DFT results

Formula  Space group  System  Method  Remark  Result  expt.
orthorhombic Ag₃PSe₄  Pmn2₁  -  hybrid DFT (HSE06)  -  computed smallest direct gap 1.312 eV  -
monoclinic Cu₂ZrSSeTe  C2/m  -  HSEsol  -  computed smallest direct gap 1.118 eV  -
K2NaBi  P63/mmc  (10-10) surface, 9.8 Å film  DFT (r2SCAN)  -  computed smallest direct gap 0.148 eV  -
rhombohedral ordered InP₀.₇₅As₀.₂₅(11-20) surface  R3m  film 6.3 angstroms in thickness  r2SCAN+D4  -  computed smallest direct gap 1.158 eV  -
K2Hg2AsSb  P3m1  (11-20) surface, 7.0 Å film  hybrid DFT (HSE06)  -  computed smallest direct gap 0.851 eV  -
Zr3TiSe8  R-3m  sheet, 2 layers  HISS  -  computed smallest direct gap 1.036 eV  -
monoclinic Rb₂Se₅(010) surface  C2/m  film 8.5 angstroms in thickness  WC  -  computed smallest direct gap 0.848 eV  -
tetragonal ThOPo  P4/nmm  -  HISS  -  computed smallest direct gap 1.447 eV; direction-averaged hole mass mh (harmonic mean) 0.302 mₑ  -
triclinic Re₂SSe₂Te  P-1  -  rev-vdW-DF2  -  computed smallest direct gap 1.128 eV  -
wurtzite lithium bromide(10-10) surface  P6₃mc  film 3.6 angstroms in thickness  hybrid DFT (HSE06)  -  computed smallest direct gap 6.365 eV  bulk LiBr (NaCl structure, Fm-3m): band gap = 7.6 eV
monoclinic Bi₂Te₂Se(010) surface  P2₁/m  film 10.8 angstroms in thickness  HSE12s  doubtful: the cell's symmetry or starting geometry may have kept it from a lower structure  computed smallest direct gap 0.715 eV  bulk Bi2Te2Se (kawazulite, rhombohedral tetradymite-type, R-3m): band gap = 0.3 eV (single crystal, 295 K, infrared reflectance with Kramers-Kronig analysis)
monoclinic PdSeO₃ (palladium(II) selenite)  C2/m  atomically thin sheet, thickness 1 layer  r2SCAN+rVV10  -  computed smallest direct gap 0.493 eV  -
Y2Sc2AlN5  C2/m  -  HISS  -  computed smallest direct gap 2.844 eV  -
Rb2AgRhCl6  Fm-3m  (110) surface, 14.0 Å film  HSE12s  -  computed smallest direct gap 2.318 eV  -
Hf4ZrSe8Te2  Cm  sheet, 1 layer  HSE03  -  computed smallest direct gap 0.376 eV  -
triclinic As₂OS₂  P1  -  DFT (LDA)  -  computed smallest direct gap 1.188 eV  -